compound	space group	functional	volume [A^3/atom]	measured
cubic antiperovskite Ba3SnO	-	LAK	34.1	volume = 32.34 Å³/atom (diffraction)
Ta-Nb-Cu-In compound TaNbCu3In3	P4mm	r²SCAN+SOC	17.1	-